Simulation summary

[DFT-r2SCAN] AgSeF6 (Fm-3m): theoretical band gap = 0.00 eV
[DFT-r2SCAN] ZrGe2O6 (P-31m): theoretical band gap = 4.15 eV
[r²SCAN+rVV10] Li2SnSe3 (Cc): theoretical band gap = 1.69 eV
[DFT-r2SCAN] ZnNa2Si2O6 (Fdd2): theoretical band gap = 4.61 eV
[DFT-r2SCAN] Er2SrO4 (Pnma) (remark: 4f levels left out): theoretical band gap = 4.33 eV
[DFT-r2SCAN] Sr2SiO4 (Fddd): theoretical band gap = 4.65 eV
[r²SCAN+rVV10] Bi2Se3 (P-3m1): theoretical band gap = 0.73 eV; vs measured: Bi2Se3 (rhombohedral alpha, R-3m): band gap = 0.35 eV
[DFT-r2SCAN] Nb3CaO6 (Immm): theoretical band gap = 0.16 eV